Computed values

Q: What does PET-OMAD-S (machine-learned potential) give for Ti₂ZrVSi₄ (Pmmm) (remark: without LO-TO splitting)?
A: The highest optical phonon frequency at Γ is 402 1/cm.

Q: What does PBEsol give for L12 LaPd₃ ((001)-plane biaxial strain: -3%, cell clamped out of plane) (remark: without LO-TO splitting)?
A: The highest optical phonon frequency at Γ is 188 1/cm.

Q: What does PBEsol give for Cu₃Ga (Pm3̄m) (lattice fixed to that of Ni₃Ga) (remark: without LO-TO splitting)?
A: The highest optical phonon frequency at Γ is 287 1/cm.

Task: estimate the MACE-MPA-0 (machine-learned potential) result for hcp Ni (remark: without LO-TO splitting).
Answer: highest optical phonon frequency at Γ 284 1/cm

Q: What does PET-OMAD-S (machine-learned potential) give for AgCu₂Al₆ (P2/m) (remark: without LO-TO splitting)?
A: The highest optical phonon frequency at Γ is 374 1/cm.

Q: What does MACE-MPA-0+D3(BJ) (machine-learned potential) give for a sheet of BiSbS3 (on the lattice of BiSbSe3) (remark: without LO-TO splitting)?
A: The highest optical phonon frequency at Γ is 300 1/cm.

Q: What does PBE give for a 2D sheet of GaSe (biaxially strained in plane by +1.6%) (remark: without LO-TO splitting)?
A: The highest optical phonon frequency at Γ is 269 1/cm.

Q: What does PET-OMat-S+D3(BJ) (machine-learned potential) give for GaBNP (P6̄m2) ((0001) in-plane biaxial strain of +1%) (remark: without LO-TO splitting)?
A: The highest optical phonon frequency at Γ is 934 1/cm.

Task: estimate the RPBE result for cubic PbHfO₃ (remark: without LO-TO splitting).
Answer: highest optical phonon frequency at Γ 528 1/cm

Q: What does PET-MAD-S 1.6 (machine-learned potential) give for SiGe (R3m) (+0.8% biaxial strain in the (0001) plane) (remark: without LO-TO splitting)?
A: The highest optical phonon frequency at Γ is 453 1/cm.
Experiment gives Si0.5Ge0.5 (diamond-type random alloy, Fd-3m) a highest zone-centre phonon of 490 cm⁻¹ (film, 300 K, Raman scattering).

Task: estimate the PBE result for Zr3TiO8 (I-42m) (remark: without LO-TO splitting).
Answer: highest optical phonon frequency at Γ 719 1/cm

Task: estimate the r2SCAN result for CaSi2 (P-3m1) (on the lattice of BaSi2) (remark: doubtful: differences from other cells or methods may come from unequal k-meshes, smearings or other settings; without LO-TO splitting).
Answer: highest optical phonon frequency at Γ 359 1/cm
Measurements on unstrained CaSi2 (layered Zintl phase, R-3m) find a highest zone-centre phonon of 415 cm⁻¹ (powder, Raman spectroscopy).

Q: What does SevenNet-0 (machine-learned potential) give for Mg₁₀GeBi (C2) (remark: without LO-TO splitting)?
A: The highest optical phonon frequency at Γ is 223 1/cm.

Task: estimate the MACE-MPA-0 (machine-learned potential) result for InGa₂PAs₂ (I4̄m2) (remark: without LO-TO splitting).
Answer: highest optical phonon frequency at Γ 319 1/cm

Q: What does rev-vdW-DF2 give for L12 Pd₃Sn ([111] axis strained uniaxially by +1%) (remark: without LO-TO splitting)?
A: The highest optical phonon frequency at Γ is 200 1/cm.

Task: estimate the PBEsol result for AlTaO4 (Pbcn) (remark: without LO-TO splitting).
Answer: highest optical phonon frequency at Γ 855 1/cm